Calculated properties

Calculations on ScGeInTe4 (I-4m2) with PBEsol yield a density of states N(E) averaged over approximately E_F ± 0.2 eV of 0.390 states/eV per atom.

With r2SCAN, we obtain for In2GaSe3 (Immm) a density of states N(E) averaged over approximately E_F ± 0.2 eV of 0.310 states/eV per atom.

With PBEsol, we obtain for Cd2MgS2Se (Imm2) a crystal density of 4.319 g/cm^3, a nearest-neighbor distance averaged over all atoms of 2.489 Å, a unit-cell edge length a of 4.153 Å, a b lattice parameter of 12.41 Å, a length of lattice vector c of 5.850 Å and an average Mg-site bond length (4 nearest neighbors) of 2.499 Å.

With PBEsol, we obtain for Pb2ZrHfO6 (Pmm2) an electron effective mass of 0.32 mₑ.

Calculations on GaSe (P-6m2) with PBE+D3(BJ) yield an atomic volume of 24.4 Å³/atom. Measurements on GaSe (P-6m2) find a volume of 24.14 Å³/atom (diffraction).

With PBEsol, we obtain for ScN (P63mc) (on the lattice of InN) an ε_s of 14.7. Experiment gives ScN (Fm-3m) a static permittivity of 29.5 (film, spectroscopic ellipsometry).

With MACE-MPA-0 (machine-learned potential), we obtain for YAgTe2 (P-421m) (-1% uniaxial strain along [110]) a strain energy per atom of 0.578 meV/atom and an applied uniaxial stress (σ > 0 for tension) of -0.628 GPa.

With PET-OMat-S (machine-learned potential), we obtain for scandium oxide (P-3m1) an atomic volume of 11.3 Å³/atom. Experimentally, Sc2O3 (Ia-3) has a volume of 11.96 Å³/atom (diffraction).

Calculations on Pb3S2Se (P-3m1) with PET-OMAD-S (machine-learned potential) (remark: without LO-TO splitting) yield a top zone-centre optical mode of 205 cm⁻¹.

Calculations on Mo4SSe5Te2 (P3m1) (P3m1 chemical order, 12% hetero-pairs) with PBEsol (remark: doubtful: the gap is so narrow that the bands may be inverted) yield a direction-averaged hole mass m_h (harmonic mean) of 0.988 mₑ.

With PBEsol, we obtain for SnW3O8 (R-3) a density of states N(E) averaged over approximately E_F ± 0.4 eV of 0.463 states/eV per atom.

Calculations on ThHf2O6 (C2/c) (in the unit cell of ThTi2O6) with r2SCAN yield an ω_max(Γ) of the simulation cell of 807.5 cm⁻¹.

Calculations on a free-standing 2D crystal of indium monoselenide with PET-OMAD-S+D3(BJ) (machine-learned potential) yield a lowest zone-centre optic mode frequency (negative when imaginary) of 28.10 cm⁻¹.

With PBEsol, we obtain for CrCo2Al (Fm-3m) (+2.4% biaxial strain in the (001) plane) an atomic volume of 11.4 Å³/atom.

Calculations on Sn4S7Se (R3m) with MACE-MPA-0 (machine-learned potential) yield a stiffness matrix element C44 of 22.37 GPa.

Calculations on NaBe2Ge2 (P4/nmm) with WC (remark: doubtful) yield a density of states N(E) averaged over approximately E_F ± 0.2 eV of 0.259 states/eV per atom.

Calculations on Cd2ZnCl6 (P-3m1) with PET-MAD-S 1.6+D3(BJ) (machine-learned potential) yield a formation energy of -1.40 eV atom⁻¹.

With SevenNet-l3i5 (machine-learned potential), we obtain for anti-Ruddlesden-Popper Sr4Sb2O (I4/mmm) a lowest zone-centre optic mode frequency (negative when imaginary) of -76.31 cm⁻¹.

With PBE, we obtain for Mg4Mn12CdGa12 (I-43m) a formation energy of 0.00 eV atom⁻¹.

With PBE, we obtain for Sr2In2AlPb (P3m1) a density of states N(E) averaged over approximately E_F ± 0.2 eV of 0.544 states/eV per atom.

Calculations on NbMoN2 (Pmm2) with PBEsol yield an atomic volume of 10.3 Å³/atom.

Calculations on ZrMoN2 (P-3m1) (+1.5% isotropic strain within the (11-20) plane) with PBEsol yield an atomic volume of 11.0 Å³/atom.

Calculations on NbSiC2 (P63mc) with TPSS yield an atomic volume of 12.4 Å³/atom.

Calculations on In2Ga2SeTe3 (Fmm2) (+2.4% isotropic strain within the (001) plane) with PBE (remark: without LO-TO splitting) yield a top zone-centre optical mode of 229 cm⁻¹.

With PBEsol, we obtain for Cs2Ni2Cl3I3 (Cm) (spins ferromagnetic) (remark: doubtful: it includes the strain energy of another functional's geometry) a formation energy of -1.03 eV atom⁻¹.

Calculations on h-tungsten trioxide (P6/mmm) with HSE06 yield a calculated lowest direct bandgap of 2.458 eV. As measured, WO3 (P21/c) has a smallest direct gap of 3.5 eV (direct optical gap, photoelectrochemical).

Calculations on Zn7S4Se3 (R3m) (R3m order with 14% unlike pairs) with SevenNet-0+D3(BJ) (machine-learned potential) yield a formation energy of -0.78 eV atom⁻¹.

With PBE, we obtain for Be2CuZnAl2 (Pm) a unit-cell edge length a of 5.701 Å, a b lattice parameter of 4.914 Å, a length of lattice vector c of 6.452 Å, a crystal density of 4.067 g/cm^3, a nearest-neighbor distance averaged over all atoms of 2.311 Å and a β angle of the conventional unit cell of 114.8 deg.

Calculations on Hf3Ta2NbC6 (C2/m) (+2% biaxial strain in the (001) plane, other dimensions held) with PBE yield a density of states N(E) averaged over approximately E_F ± 0.4 eV of 0.297 states/eV per atom, a strain energy per atom of 18.86 meV/atom and an average in-plane stress (tensile positive) of 12.35 GPa.

With WC, we obtain for PtPdZn2 (Pmmm) a formation energy of -0.57 eV atom⁻¹.

With PET-OMat-S (machine-learned potential), we obtain for AgCdN (P63/mmc) a formation energy of 0.87 eV atom⁻¹.

With PBE, we obtain for HgZnSSe (R3m) (+3% isotropic strain within the (0001) plane) a strain energy per atom of 10.63 meV/atom and an average in-plane stress (tensile positive) of 2.373 GPa.